AlAs (at 3 GPa) was studied in MS2, where its calculated VBM–CBM gap equals 1.7 eV. When AlAs (F-43m) at ambient pressure is measured, the band gap is 2.16 eV (298 K). Within PBE, RhCo [P3m1] ((0001) biaxial strain, ε = +2.4%) is found to have a total magnetic moment per atom of 0.9 Bohr magnetons per atom. Tl₂VCS [P6̄m2] (spins antiparallel between neighbouring (0001) planes) was studied in LDA, where its volumetric mass density equals 8.934 g/cm3 and its mean nearest-neighbour distance equals 2.423 Å. simple cubic Sn was studied in LDA, where its volume per atom equals 27 Å³/atom. As measured, Sn (I41/amd) has a volume of 27.06 Å³/atom (298 K, diffraction). Within PBEsol, Pb₂MnS₃ [C2/m] (+1.6% biaxial (100) strain at constant perpendicular cell length) is found to have a total magnetic moment per atom of 0.0 Bohr magnetons per atom. Within PBEsol, Nb4Cr4CN3 [Amm2] is found to have a formation enthalpy of -0.8 eV atom⁻¹. Within PBE, Ba₂Pd₄PSb₃ [P4mm] is found to have a volumetric mass density of 7.282 g/cm3, a mean nearest-neighbour distance of 2.810 Å, a cell parameter a of 4.492 Å, a c-axis lattice parameter of 12.39 Å and a ⟨d_NN⟩ (Sb site, 5-fold coordination) of 2.772 Å. Within PBEsol, cubic Laves phase TiCo₂ is found to have a lowest q = 0 optical phonon frequency ν_opt (minus sign if imaginary) of -29.94 1/cm. Within SevenNet-l3i5 (machine-learned potential), Hf3NbO8 [I-42m] is found to have a formation enthalpy of -3.2 eV atom⁻¹. Ga₈Te₃Se₃S₂ [Pm] was studied in r2SCAN+D3(BJ), where its average electron effective mass equals 0.19 m0. Within PBE+D3(BJ), AuIn₂Bi₂ [I4mm] is found to have a volume per atom of 26 Å³/atom. CrTiCO [Cm] (fixed CrTiCN cell) was studied in PBEsol, where its mean nearest-neighbour distance equals 2.007 Å and its ⟨d_NN⟩ (O site, 6-fold coordination) equals 2.163 Å. Within LDA, InAl₂GaS₆ [R3] (+3.6% biaxial (112̄0) strain at constant perpendicular cell length) is found to have an average electron effective mass of 0.12 m0. Sn3Nb3C4Ge2 [P3m1] was studied in rev-vdW-DF2, where its formation enthalpy equals 0.5 eV atom⁻¹. Within PBEsol, CoZnS2 [Cm] (remark: doubtful) is found to have an electronic DOS in a window of about ±0.4 eV centered on the Fermi energy of 0.585 states/eV per atom. RhTe₂ [Pnnm] was studied in WC (remark: doubtful: it includes the strain energy of another functional's geometry), where its formation enthalpy equals -0.4 eV atom⁻¹. Within PBEsol, NaTiNBr [R3m] is found to have a cell parameter a of 3.305 Å, a c-axis lattice parameter of 20.04 Å, a volumetric mass density of 4.328 g/cm3, a mean nearest-neighbour distance of 2.354 Å, a shortest center-to-vertex distance in the Na coordination polyhedron of 2.571 Å and a longest Na bond length in the first coordination shell of 2.571 Å. AgGaSeTe [P4/mmm] was studied in r2SCAN, where its volume per atom equals 23 Å³/atom. rhombohedral BiAlO₃ [R3c] (starting from the P1 structure) was studied in PBEsol, where its volumetric mass density equals 8.573 g/cm3, its mean nearest-neighbour distance equals 1.974 Å, its cell parameter a equals 5.363 Å, its c-axis lattice parameter equals 13.25 Å and its minimum distance from Bi to any other atom equals 2.342 Å. Experimentally, it has a density of 8.201 g/cm³ (perovskite, from unit-cell volume) and a = 5.375, c = 13.393 Å (trigonal). Within PET-OMat-S (machine-learned potential), Mn₃Ge [Pm3̄m] is found to have a lowest q = 0 optical phonon frequency ν_opt (minus sign if imaginary) of 200.4 1/cm. CdSiN₂ [R3m] was studied in PBE, where its lowest q = 0 optical phonon frequency ν_opt (minus sign if imaginary) equals 117.5 1/cm. Ni4GeSi [Pmn21] was studied in PBE, where its electronic DOS in a window of about ±0.4 eV centered on the Fermi energy equals 0.435 states/eV per atom. Within SevenNet-0 (machine-learned potential), NbAs [I4₁md] (remark: without LO-TO splitting) is found to have a maximum zone-center phonon frequency (no LO-TO splitting) of 217 1/cm. Measurements on NbAs (I41md) find a highest zone-centre phonon of 268.2 cm⁻¹ (non-centrosymmetric body-centred tetragonal (NbAs type), single crystal, 300 K, polarized micro-Raman). CaAl₂ZrO₆ [P4/mmm] was studied in PBEsol, where its calculated VBM–CBM gap equals 1.8 eV. ordered Zr₀.₅Ti₀.₅O₂ [P4̄m2] (at 2 GPa) was studied in PBE, where its volume per atom equals 11 Å³/atom. Pt₃Au [Pm3̄m] (fixed Fe₃Au cell) was studied in AM05, where its incompressibility equals 673 GPa. Within MACE-MPA-0 (machine-learned potential), NbW3 [Cmmm] (-3% biaxial strain in the (001) plane) is found to have a volume per atom of 16 Å³/atom. Ru₂B₃ [P6₃/mmc] (+1% biaxial (0001) strain at constant perpendicular cell length) was studied in r2SCAN, where its electronic DOS in a window of about ±0.2 eV centered on the Fermi energy equals 0.196 states/eV per atom, its strain energy equals 4.036 meV per atom and its mean in-plane stress (negative in compression) equals 6.564 GPa. Pb₃Se₂Te [C2/m] (ordered variant in C2/m) was studied in GFN1-xTB (tight binding), where its volume per atom equals 27 Å³/atom. A sheet of Si₄Ge₂As₃P₃ was studied in PBE, where its cell parameter a equals 3.654 Å, its cell length b equals 21.27 Å, its mean nearest-neighbour distance equals 2.343 Å and its vertical distance between the top and bottom atoms equals 4.856 Å. Within r2SCAN, CrFeCoSi [F4̄3m] (at 20 GPa) (remark: doubtful) is found to have an electronic DOS in a window of about ±0.2 eV centered on the Fermi energy of 0.481 states/eV per atom, an average Fermi velocity of 2.381 10⁵ m/s, a DOS spin polarization near E_F of 86.09 % and a largest on-site spin moment of 2.671 μB. Within r2SCAN, thortveitite-type Cd₂As₂O₇ is found to have a calculated direct band gap of 2.701 eV.